Fe2Ni3Zn in P4/mmm / DFT-PBEsol / formation energy from the elements: -0.11 eV/atom
HfTiSi2 (hafnium titanium silicide) in Pmc21, (0 1 0) slab, 10.3 Å thick layer / DFT (LDA) / DOS within ~0.2 eV of EF: 0.702 states/eV per atom
Ga6TeSe2S3, 2D sheet / HSE06@PBE (remark: doubtful) / valence band maximum below the vacuum level: 6.56 eV
Ta-Co-Mo compound TaCoMo in P3m1 / DFT-PBE / magnetic moment: 0.68 μB per atom
ThWB4 (thorium tungsten boride) in Cmmm / revTPSS / DOS within ~0.4 eV of EF: 0.304 states/eV per atom
cubic Laves phase Au2Bi, neutral Au-site vacancy, supercell size: 24 atoms, chemical potential limit: Au-rich / DFT-PBEsol / energy of formation: 0.85 eV
Hf2SSe2Te in P3m1, neutral interstitial Te, 24-site supercell, all Δμ = 0 relative to the elemental phases / r2SCAN+D3(BJ) / energy of formation: 2.73 eV
Mg, (10-11) film, about 11 Å thick / PBE+D3(BJ) / work function: 3.61 eV
Sc2Ge2Te5 in P-3m1, neutral H interstitial defect, simulation box of 36 atoms / rev-vdW-DF2 / computed maximum gap around the Fermi energy: 0.353 eV / computed highest occupied to lowest unoccupied eigenvalue gap: 0.353 eV
chalcopyrite zinc germanium diphosphide, (1 1 0) slab, 5.8 Å thick layer / PBE+D3 / valence band maximum below the vacuum level: 5.37 eV
α-elemental tantalum, (1 1 1) slab, 9.6 Å thick layer / DFT-PBE / work function: 3.86 eV; vs measured: work function 4 eV (single crystal, (111) face, linear temperature fit extrapolated to 0 K, thermionic emission)
RbFe2As2 (rubidium iron arsenide) in I4/mmm / MACE-MPA-0 (machine-learned potential) / cell volume per atom: 20.7 Å³ per atom
Ru-Fe compound RuFe, (110) thin film, thickness ~8 Å, Ni replacing the outermost Ru atoms / DFT (LDA) / DOS within ~0.2 eV of EF: 1.471 states/eV per atom / spin polarization near the Fermi level: -30.97 % / highest spin magnetic moment among all atomic sites: 2.971 μ_B
PtSeTe in P3m1, neutral Te vacancy, 27-atom cell / PBE+D3(BJ) / DOS within ~0.4 eV of EF: 0.411 states/eV per atom
Mg5Se2Te3 in C2/m, (1 0 0) slab, 13.7 Å thick layer / DFT-PBEsol / electron affinity χ: 4.14 eV
ilmenite-type magnesium metagermanate in R-3, (11-20) slab, 7.4 Å thick layer / HSE06@PBE / computed energy band gap: 4.54 eV; vs measured: bulk MgGeO3 (Pbca): optical gap 5.68 eV (polycrystal, 295 K, diffuse reflectance)
rutile VO2 in P42/mnm, (100) surface, 9.2 Å film / DFT-PBEsol / DOS within ~0.2 eV of EF: 0.407 states/eV per atom / spin polarization near the Fermi level: 97.35 % / highest spin magnetic moment among all atomic sites: 1.335 μ_B
Ir2Si3 (iridium silicide) in P-3m1, substitutional Ga on the Si site (6-fold site), 1 out of 18 / DFT-PBE / a-axis lattice constant: 4.058 Å / unit cell dimension c: 5.227 Å / average distance from the dopant site to its 6 nearest neighbors: 2.584 Å / per-atom volume change ΔV/V0: 0.504 %
InGaPSb in P3m1, neutral P-site vacancy, simulation box of 36 atoms / DFT-PBEsol / DOS within ~0.4 eV of EF: 0.200 states/eV per atom
PbSnO2Cl2 in Pc, 2D sheet, number of layers: 2 / rev-vdW-DF2 / electron affinity χ: 5.10 eV
BaSr2Zr2Nb2O12 in R3m / PBE0 / computed energy band gap: 4.29 eV
W2MoSi6 (tungsten molybdenum silicide) in Fmmm, neutral W-site vacancy, simulation box of 27 atoms / DFT-PBEsol / DOS within ~0.4 eV of EF: 0.160 states/eV per atom
Mg3Zn2O5 in C2/m, (100) surface, 4.3 Å film / DFT (LDA) / computed energy band gap: 0.00 eV
Al5P2As2Sb in Imm2, (0 1 0) slab, 8.1 Å thick layer / DFT-PBEsol / electron affinity χ: 4.38 eV
calcium hydride chloride in P63/mmc, (11-20) slab, 5.8 Å thick layer / HSE06@PBE / computed energy band gap: 4.19 eV
Si3GeO8 in C2, neutral Si-site vacancy (site 2 of 2), simulation box of 48 atoms / PBE+D3 / net spin magnetisation per cell: 3.999 μ_B / highest spin magnetic moment among all atomic sites: 0.741 μ_B
Cu3AgCl4 (copper silver chloride) in P-43m / r2SCAN+D3(BJ) (remark: doubtful: it includes the strain energy of another functional's geometry) / alloy formation enthalpy from the F-43m parent compounds CuCl and AgCl: 8.527 meV atom⁻¹
AlGaMgO4 (aluminum gallium magnesium oxide) in R3m / CHGNet 0.3.0 (machine-learned potential) / cell volume per atom: 10.6 Å³ per atom
Pb2Sn2SeS3 in Fmm2 / DFT (LDA) / mass density: 6.914 g/cm^3 / average nearest-neighbour interatomic distance: 2.828 Å / a-axis lattice constant: 8.223 Å / lattice parameter b: 11.67 Å / unit cell dimension c: 8.281 Å / avg. distance from S to its 6 NNs: 2.912 Å
Mn-Zn-Al compound Mn2ZnAl in P4/mmm / DFT-PBE / cell volume per atom: 13.3 Å³ per atom
W2MoS5Te in Cm, 2D sheet, 1 layer thick / PBE+D3(BJ) / energy of cleavage: 0.54 J/m2
SrZn2Sb2 (strontium zinc antimonide) in P-3m1, neutral antisite Sr on the Zn sublattice, 30-site supercell, all Δμ = 0 relative to the elemental phases / PBE+D3 (remark: doubtful: it includes the strain energy of another functional's geometry) / energy of formation: -0.13 eV